Simulation summary

ordered Zr<sub>0.625</sub>Ti<sub>0.375</sub>N in P4/mmm, P<sub>N</sub> (site 2 of 5), doped with 6.25% phosphorus by rMS-RPBEl -> density of states within about 0.4 eV of the Fermi level 0.387 states/eV per atom
ordered Cd<sub>0.5</sub>Zn<sub>0.5</sub>Se in C2, neutral Zn<sub>i</sub>, 36-atom supercell, elemental reference states by AM05 (remark: doubtful: it includes the strain energy of another functional's geometry) -> formation energy 2.2 eV
HgSSe<sub>2</sub>Zn<sub>2</sub> in Imm2, (010) slab, 8.1 Å slab by PBEsol -> surface energy 0.3 J/m2
CuHfPdSi<sub>2</sub> in I-4m2, (100) slab, 3.8 Å slab by r²SCAN -> surface energy 1.9 J/m2
CrRhTi<sub>2</sub> in P4/mmm, neutral Va<sub>Ti</sub>, 32-atom supercell, elemental reference states by r2SCAN+rVV10 -> formation energy 2.4 eV
monoclinic WO3 in P21/c by r²SCAN -> calculated widest gap near the Fermi level 1.815 eV, calculated gap between filled and empty levels 1.815 eV; vs experiment: band gap = 2.7 eV
Al<sub>8</sub>CaCu<sub>4</sub> in I4/mmm by r²SCAN -> density of states within about 0.4 eV of the Fermi level 0.212 states/eV per atom
Y4CoGa3 in Pmm2, neutral Ga vacancy (site 1 of 3), 32-atom cell, from the pure elements by LDA (remark: doubtful: it includes the strain energy of another functional's geometry) -> formation energy 2.4 eV
In6GaSnP6 in P1, close pair by r²SCAN -> interaction energy of the pair (negative for attraction) -1.049 eV
Al<sub>3</sub>Cu<sub>2</sub>Sr in Cmcm, neutral B<sub>i</sub>, 24-atom simulation cell by optB88-vdW -> density of states within about 0.4 eV of the Fermi level 0.326 states/eV per atom
La<sub>3</sub>Pt<sub>2</sub>Si<sub>4</sub> in C2/m, neutral La<sub>Pt</sub>, 27-atom supercell, elemental reference states by PBEsol -> formation energy 3.5 eV
AgBa<sub>2</sub>Sn<sub>4</sub>Zn<sub>3</sub> in P-4m2, neutral Ba<sub>i</sub>, 30-atom supercell, elemental reference states by r²SCAN -> formation energy 3.4 eV
FeCo6Ga5 in Cmmm, (010) surface, 6.0 Å film by PBEsol -> surface energy 1.7 J/m2
CsRbTeF6 in P3, neutral Li interstitial, 27-atom cell, from the pure elements by mBEEF (remark: doubtful: it includes the strain energy of another functional's geometry) -> formation energy -1.1 eV
GaS<sub>8</sub>Ti<sub>2</sub>V<sub>2</sub> in Imm2, (110) slab, 9.7 Å slab by HSE06 -> largest spin moment on one atom 2.132 μB
BaUO4 in Pbcm by PBEsol -> lattice constant a 5.761 Å, lattice constant b 8.076 Å, lattice constant c 8.181 Å; vs experiment: a = 5.76, b = 8.14, c = 8.23 Å (on the paper's own axes)
ordered Ga<sub>0.75</sub>Al<sub>0.25</sub>Se in P6<sub>3</sub>mc, neutral Va<sub>Se</sub> (site 3 of 4), 48-atom simulation cell by HSE06+D3(BJ) -> calculated widest gap near the Fermi level 0.909 eV, calculated gap between filled and empty levels 0.909 eV
Al<sub>4</sub>O<sub>8</sub>Ti in C2/m by r²SCAN -> lattice constant a 11.72 Å, lattice constant b 2.935 Å, lattice constant c 9.248 Å
HfPtS<sub>3</sub>Se in Pm by rVV10 -> hole mass (harmonic mean over directions) 0.901 m_e, shear modulus (Hill average) 21.83 GPa, Young's modulus (Hill average) 55.53 GPa, Poisson's ratio (Hill average) 0.272
AsGePZn in I2<sub>1</sub>2<sub>1</sub>2<sub>1</sub>, B<sub>Ge</sub>, 1 in every 8 substituted by LDA -> calculated widest gap near the Fermi level 0.878 eV, calculated gap between filled and empty levels 0.000 eV
Cu<sub>2</sub>HfSn<sub>4</sub>Zr in P4mm, neutral Cu<sub>i</sub>, 32-atom simulation cell by r²SCAN -> density of states within about 0.4 eV of the Fermi level 0.362 states/eV per atom
ordered CaMg<sub>1.5</sub>Zn<sub>0.5</sub> in P6<sub>3</sub>/mmc by MACE-MPA-0 (machine-learned potential) -> formation energy -0.2 eV/atom
Ni<sub>4</sub>Pd<sub>3</sub>PtSn<sub>8</sub> in I4mm by r²SCAN -> density of states within about 0.4 eV of the Fermi level 0.366 states/eV per atom
Pt7Ag6 in R-3m, (10-11) surface, 4.5 Å film by HSE06 -> density of states within about 0.2 eV of the Fermi level 0.539 states/eV per atom
Ga<sub>5</sub>InSb<sub>6</sub> in P3m1, neutral Va<sub>Sb</sub> (site 1 of 6), 36-atom supercell, elemental reference states by r²SCAN (remark: doubtful) -> formation energy 3.2 eV
CoGe<sub>2</sub>Zr<sub>3</sub> in Pnma, (001) slab, 5.2 Å slab by r2SCAN+rVV10 -> work function 4.0 eV
Ni<sub>4</sub>Si<sub>4</sub>Zr<sub>3</sub> in Immm by r2SCAN+rVV10 -> density of states within about 0.4 eV of the Fermi level 0.375 states/eV per atom
CuRh<sub>3</sub> in I4/mmm, Li<sub>Cu</sub>, 1 in every 8 substituted by r²SCAN -> substitution energy -0.4 eV
BiIn<sub>10</sub>Sn<sub>4</sub> in I4/m by PET-MAD-S 1.6 (machine-learned potential) -> elastic constant C11 38.40 GPa, elastic constant C12 34.98 GPa, elastic constant C13 41.18 GPa, elastic constant C33 55.37 GPa, elastic constant C44 -6.44 GPa
BNbNi in P-62m, Co<sub>Ni</sub>, 1 in every 9 substituted by r²SCAN -> lattice constant a 5.891 Å, lattice constant c 3.295 Å, mean distance from the doped site to its 12 nearest neighbours 2.484 Å, change in volume per atom 0.062 %
MoW<sub>2</sub> in Cmmm by r2SCAN+rVV10 -> density of states within about 0.4 eV of the Fermi level 0.460 states/eV per atom
FeRhCo2N in P2/m, O substituting for N, 1 in 6 by r²SCAN -> substitution energy -1.0 eV